Compound & Space group & Case & Theory & Remark & Result & measured \\
\hline
CuSn$_4$AuBi$_4$ & C2, No. 5 & - & PET-OMAD-S (machine-learned potential) & without LO-TO splitting & highest-frequency Γ mode without LO–TO splitting 137 cm⁻¹ & - \\
YNbO$_4$ & P2$_1$, No. 4 & - & SevenNet-0 (machine-learned potential) & - & cell volume per atom 13 Å³/atom & YNbO4 (C2/c): volume 12.36 Å³/atom (diffraction) \\
Na$_4$IrO$_4$ & I4/m, No. 87 & (001) surface, 4.8 Å film & r2SCAN meta-GGA & doubtful & magnetic moment 0.3 μ_B/atom & - \\
Hg2STe & R3m & (11-20) surface, 6.6 Å film & DFT (PBE) & - & electron affinity 4.4 eV & - \\
ordered Hf$_{0.25}$Ti$_{0.75}$ & Pmmm, No. 47 & (110) surface, 7.3 Å film & DFT (PBE) & - & E$_{surf}$ 1.8 J/m^2 & - \\
CaAgP & P$\bar{6}$2m, No. 189 & - & SevenNet-0 (machine-learned potential) & - & cell volume per atom 20 Å³/atom & volume 19.93 Å³/atom (diffraction) \\
Hf$_2$PtCu & - & slab model of the (110) surface, about 9 Å thick, with Mn for the outermost Cu & r2SCAN meta-GGA & - & WF 3.9 eV & - \\
YAl$_2$N$_3$ & Cmc2$_1$, No. 36 & (110) surface, 15.0 Å film & DFT-LDA & doubtful: it includes the strain energy of another functional's geometry & E$_{surf}$ 1.9 J/m^2 & - \\
2H-WS$_2$ & P6$_3$/mmc, No. 194 & 2D slab, 3 layers & rev-vdW-DF2 & - & ionisation energy 5.4 eV & WS2 (R3m): ionisation energy 5.74 eV (film, 1 layer) \\
tetragonal BaFe$_2$As$_2$ & I4/mmm, No. 139 & P substitutional on As (PAs), 1 in 10 & DFT-LDA & - & density of states N(E) averaged over approximately E$_F$ ± 0.4 eV 0.723 states/eV per atom & - \\
ordered Cd$_{0.2}$Zn$_{0.8}$Se & I$\bar{4}$m2, No. 119 & (100) surface, 8.2 Å film & DFT (PBE) & - & average nearest-neighbor distance 2.457 Å; slab thickness d between the centres of the outermost atoms 6.733 Å; shortest interatomic distance d$_{min}$ 2.427 Å & - \\
ordered Sn$_{0.5}$Ge$_{0.5}$O$_2$ & P2$_1$/c, No. 14 & - & r2SCAN meta-GGA & - & cell volume per atom 10 Å³/atom & - \\